Calculated properties

| crystal | space group | system | method | remark | result | expt. |
|---|---|---|---|---|---|---|
| orthorhombic Ni3CoSi8 | Cmmm, no. 65 | +3% equibiaxial strain in (001) | GGA-PBE | - | lattice parameter along the a axis 7.892 Å; lattice constant b 11.12 Å; lattice parameter c 3.737 Å; D_calc 4.653 g/cc; mean NN distance 2.351 Å; d_min(Co–first shell) 2.329 Å | - |
| monoclinic AlGa2P3 | Cm, no. 8 | - | WC | - | mean atomic volume 20.6 Å³ per atom | - |
| orthorhombic Sn2NiPd | Pmn21, no. 31 | - | PET-OMat-S (machine-learned potential) | - | B_0 98 GPa | - |
| wurtzite ZnO | P63mc | - | SevenNet-l3i5 (machine-learned potential) | - | lowest zone-centre optic mode frequency (negative when imaginary) 91.18 cm⁻¹ | - |
| monoclinic CdLi2GeO4 | C2/m, no. 12 | - | GGA-PBEsol | - | mean atomic volume 10.2 Å³ per atom | CdLi2GeO4 (Pmn21): volume 11.65 Å³/atom (diffraction) |
| tetragonal SnRuSr2O6 | P4/mmm, no. 123 | external pressure of 5 GPa | r²SCAN | - | electronic DOS in a window of about ±0.2 eV centered on the Fermi energy 0.190 states/eV per atom; spin polarisation in the vicinity of the Fermi level -96.74 %; max. atomic spin moment m_s 1.437 μB | - |
| monoclinic Ca3BaO4 | C2/m, no. 12 | -2.25% biaxial strain in (010), no Poisson relaxation | GGA-PBEsol | - | avg. in-plane stress (+ = tension) -5.640 GPa | - |
| rhombohedral Ni2PtFe4 | R-3m, no. 166 | - | EAM (force field) | - | mean atomic volume 11.5 Å³ per atom | - |
| Zn2SSe | P-4m2 | +1.5% biaxial strain in the (100) plane | Stillinger-Weber (force field) | - | strain energy per atom 3.799 meV/atom; avg. in-plane stress (+ = tension) 1.869 GPa | - |
| rocksalt vanadium monocarbide | - | - | GGA-PBE | - | density of states at the Fermi level 0.569 states/eV per atom; mean Fermi velocity ⟨v_F⟩ 4.662 10⁵ m/s | - |
| HfZrW4 | F-43m | - | vdW-DF-C09 | - | electronic DOS in a window of about ±0.2 eV centered on the Fermi energy 0.438 states/eV per atom | - |
| rhombohedral ZrZnI6 | R3, no. 146 | sheared by +4.5% between the [11-20] and [1-100] axes | GLLB-SC | - | directional harmonic mean hole mass ⟨1/m_h*⟩⁻¹ 0.737 m_e | - |
| Bi2Sb2STe5 | - | sheet | PBEsol+D3(BJ) | doubtful | electron affinity χ 4.43 eV | - |
| rhombohedral MoCrN2 | R-3m, no. 166 | - | PET-OMat-S (machine-learned potential) | not the ground state | formation energy -0.32 eV atom⁻¹ | - |
| tetragonal MnMgSe2 | I41/amd, no. 141 | - | GGA-PBEsol | - | max. atomic spin moment m_s 4.381 μB | - |
| cubic PdCo | Fd-3m, no. 227 | - | GGA-PBEsol | - | electronic DOS in a window of about ±0.4 eV centered on the Fermi energy 1.216 states/eV per atom; spin polarisation in the vicinity of the Fermi level -72.20 %; max. atomic spin moment m_s 1.978 μB | PdCo (phase not stated): ordered moment 2 μB (for Co, neutron diffraction) |
| cubic Co21Lu2B6 | Fm-3m, no. 225 | - | GGA-PBE | - | mean atomic volume 10.3 Å³ per atom | - |
| monoclinic TiZrHf2O8 | P2/m, no. 10 | +1% [001] uniaxial strain | GGA-PBEsol | - | mean atomic volume 12.0 Å³ per atom | - |
| BaCO3 | R-3c | - | GGA-PBEsol | - | lowest zone-centre optic mode frequency (negative when imaginary) -66.71 cm⁻¹; average ε_∞ 2.729; static refractive index n(0) averaged over directions 1.652; Δn (n_e − n_o) -0.161 | BaCO3 (Pnma): refractive index 1.6 (pigment); BaCO3 (witherite, Pnma): size of the birefringence 0.148 (at 589 nm, gamma minus alpha) |
| Ba3Sn2Te7 | I4/mmm | at 1 GPa | GGA-PBEsol | doubtful | electronic DOS in a window of about ±0.4 eV centered on the Fermi energy 0.339 states/eV per atom | - |
| monoclinic PdNiOSe | Cm, no. 8 | - | DFT-LDA | - | mean atomic volume 13.4 Å³ per atom | - |
| HfMoN2 | P-6m2 | -2% biaxial strain in the (0001) plane | GGA-PBE | - | out-of-plane strain normal to (0001) 1.915 % | - |
| Ge2NCl | - | sheet | DFT-LDA | - | ionisation energy 4.98 eV | - |
| monoclinic Mg3As2O8 | P21/c, no. 14 | - | mBJ | - | theoretical band gap 6.12 eV | - |
| wurtzite aluminium nitride | - | +1.6% [0001] uniaxial strain | MEAM (force field) | without LO-TO splitting | highest phonon wavenumber at q = 0 (without LO–TO splitting) 797 cm⁻¹ | AlN (F-43m): highest zone-centre phonon 646 cm⁻¹ (film, infrared spectroscopic ellipsometry) |
| ScAlN2 | P4/mmm | +3% biaxial strain in the (100) plane | PW91 | doubtful | average ε_∞ 9.582; static refractive index n(0) averaged over directions 3.095 | - |
| trigonal MoSeTe | P-3m1, no. 164 | - | GW (G0W0@PBE) | - | theoretical band gap 0.78 eV | - |
| trigonal SrCeO3 (strontium cerium oxide) | P3m1, no. 156 | +1.6% equibiaxial strain in (0001) | GGA-PBE | - | lattice parameter along the a axis 3.923 Å; lattice parameter c 5.980 Å; D_calc 5.743 g/cc; mean NN distance 2.317 Å; d_min(Sr–first shell) 2.434 Å; largest Sr–ligand distance in the first coordination shell 2.840 Å | unstrained SrCeO3 (perovskite, Pnma): density 5.854 g/cm³ (from unit-cell volume) |
| MoW3 | Fm-3m | - | GGA-PBE | without LO-TO splitting | highest phonon wavenumber at q = 0 (without LO–TO splitting) 214 cm⁻¹ | - |
| tetragonal SnSiC2 | P-4m2, no. 115 | +3% biaxial strain in (110), no Poisson relaxation | HSE06@PBE | - | theoretical lowest direct band-gap energy E_dir 2.576 eV | - |
| orthorhombic SrRbI3 | Pnma, no. 62 | - | GGA-PBEsol | - | mean atomic volume 43.2 Å³ per atom | - |
| Zr3VO8 | Pm-3m | - | GGA-PBEsol | - | electronic DOS in a window of about ±0.4 eV centered on the Fermi energy 0.213 states/eV per atom; spin polarisation in the vicinity of the Fermi level 99.73 %; max. atomic spin moment m_s 0.920 μB | - |